DFT results

When Na$_2$YKI$_5$Br (P1, #1) is calculated with PBEsol, the bulk modulus B$_0$ is 9 GPa.

We ran PBEsol on YLuCuO$_2$ (I4mm, #107) and found that its mean atomic volume is 16.6 A^3/atom.

We ran LDA on H$_2$InI$_5$ (P1, #1) and found that its orientationally averaged effective hole mass (harmonic average) is 0.884 m_0.

We ran MGGAC on ordered Ge$_{0.5}$Si$_{0.5}$O$_2$ (Cmmm, #65) (under an applied pressure of 4 GPa) and found that its theoretical band gap E$_g$ is 4.77 eV.

When LaHgSi (I4$_1$md, #109) is calculated with r2SCAN+SOC, the mean atomic volume is 24.7 A^3/atom.

When BaGeP$_2$Se$_8$ (C2/m, #12) is calculated with PBEsol, the avg. 1NN shell distance (Se site) is 2.261 Å.

When LiLu$_2$AuO$_2$Te$_2$ (P-4m2, #115) is calculated with MACE-MPA-0 (machine-learned potential), the mean atomic volume is 19.4 A^3/atom.

When CsRbSrS2O8 (R3m) is calculated with PBEsol, the m$_e$* is 0.47 m_0.

We ran PBEsol on SrMg$_5$ (P6/mmm, #191) and found that its mean atomic volume is 27.1 A^3/atom.

When CoRhSi$_4$ (P4/mmm, #123) is calculated with PET-OMAD-S (machine-learned potential), the Hill shear modulus is 56.50 GPa, the Hill-averaged Young's modulus is 152.7 GPa, the frequency of the highest optical mode at Γ in the computed cell is 407.9 1/cm, the Poisson's ratio from the Hill-averaged bulk and shear moduli is 0.351, the speed of sound (longitudinal, polycrystalline) is 6.661 km s⁻¹ and the transverse wave speed c$_T$ in a polycrystalline solid is 3.187 km s⁻¹.

When CsAuH$_3$ (I4/mmm, #139) is calculated with HSE06, the theoretical band gap E$_g$ is 3.67 eV.

When Rh$_2$Ni$_2$Mg$_3$In (Fmmm, #69) ((100)-plane biaxial strain: +3%) is calculated with MS-PBEl, the density of states within about 0.2 eV of the Fermi energy is 0.269 states/eV per atom, the energy difference ΔE with respect to the unstrained lattice is 14.32 meV atom⁻¹ and the average in-plane normal stress (+ tensile, − compressive) is 5.362 GPa.

When LiO (P-6m2, #187) is calculated with AM05, the mean atomic volume is 8.4 A^3/atom. In the lab, LiO (P63/mmc) shows a volume of 8.47 Å³/atom (diffraction).

We ran PBEsol on Ti$_3$NbC$_2$N$_2$ (Pmm2, #25) and found that its mean atomic volume is 10.3 A^3/atom.

We ran r2SCAN on ScZr4TaSi4 (P4/m) and found that its resistivity ρ at 300 K is 59.3 micro-ohm cm.

We ran LAK on Ba$_2$MgSe$_3$ (Immm, #71) and found that its orientationally averaged effective hole mass (harmonic average) is 0.615 m_0 and its median optical transition energy E$_{med}$ is 6.149 eV.

We ran HSE06 on SrMg$_2$P$_2$O$_8$ (R-3, #148) and found that its theoretical minimum direct band gap is 7.427 eV.

We ran HSE06 on Nb$_2$Ru (P-3m1, #164) (under an applied pressure of 8 GPa) (remark: without LO-TO splitting) and found that its highest-frequency Γ mode without LO–TO splitting is 269 1/cm.

We ran PBEsol on Nb$_2$In (I4/mmm, #139) and found that its ρ$_{0λ}$ within the basal plane is 9.272 10⁻¹⁶ Ω m², its ρλ figure of merit for c-axis transport is 33.24 10⁻¹⁶ Ω m², its Poisson's ratio from the Hill-averaged bulk and shear moduli is 0.299, its speed of sound (longitudinal, polycrystalline) is 5.154 km s⁻¹, its transverse wave speed c$_T$ in a polycrystalline solid is 2.759 km s⁻¹ and its Debye temperature Θ$_D$ from the average sound velocity is 344.8 K.

We ran MACE-MPA-0 (machine-learned potential) on Ag$_2$PbSiTe$_4$ (I-42m, #121) (at the lattice parameters of Ag$_2$CdSiTe$_4$) (remark: without LO-TO splitting) and found that its highest-frequency Γ mode without LO–TO splitting is 325 1/cm.

When W$_2$SO$_5$ (P4mm, #99) is calculated with r2SCAN, the mean atomic volume is 18.0 A^3/atom.

When FrK3F4 (Cmmm) is calculated with HISS+SOC, the mean atomic volume is 21.7 A^3/atom.

We ran HSE06 on SnSi8C (R3m) and found that its mean atomic volume is 19.4 A^3/atom.

When ordered Hf$_{0.5}$Zr$_{0.5}$N (P-3m1, #164) is calculated with PBEsol, the resistivity ρ at 300 K is 14.2 micro-ohm cm.

We ran r2SCAN on MgAl$_2$ZrO$_6$ (P-3m1, #164) and found that its mean atomic volume is 10.6 A^3/atom.

When ordered Cs$_{0.2}$Rb$_{0.8}$I$_{0.8}$Cl$_{0.2}$ (Immm, #71) is calculated with r2SCAN, the orientationally averaged effective hole mass (harmonic average) is 1.426 m_0, the frequency of the highest optical mode at Γ in the computed cell is 104.1 1/cm and the excess enthalpy over a mechanical mixture of Immm CsRb$_4$I$_5$ and Immm CsRb$_4$Cl$_5$ is 13.24 meV atom⁻¹.

When Ag$_5$Al (P4/mmm, #123) (under an applied pressure of 1.5 GPa) is calculated with HSE06, the lowest optical phonon frequency at Γ (imaginary shown as negative) is 59.03 1/cm.

When Zr$_2$PtS$_4$Se$_2$ (C2/m, #12) is calculated with r2SCAN+D3(BJ) (remark: doubtful), the m$_e$* is 0.41 m_0.

We ran PET-OMat-S (machine-learned potential) on SrSbAs (Cmcm, #63) and found that its lowest optical phonon frequency at Γ (imaginary shown as negative) is -85.07 1/cm.

When beta-Sn (I4$_1$/amd, #141) is calculated with r2SCAN, the resistivity ρ at 300 K is 10.9 micro-ohm cm. Experimentally, it has a resistivity of 11.5 μΩ cm (293 K, bulk).

When Mg$_4$IrCu$_3$ (P4/mmm, #123) is calculated with r2SCAN+SOC, the formation energy per atom is -0.14 eV per atom.

When HfPt2Se5Te (P3m1) is calculated with r2SCAN+D3(BJ), the lattice parameter a is 3.776 Å, the unit-cell edge length c is 17.22 Å, the ρ is 8.522 g/cc, the ⟨d$_{NN}$⟩ is 2.590 Å, the smallest first-neighbour distance of hafnium is 2.671 Å and the longest Hf–neighbour distance in the first coordination sphere is 2.677 Å.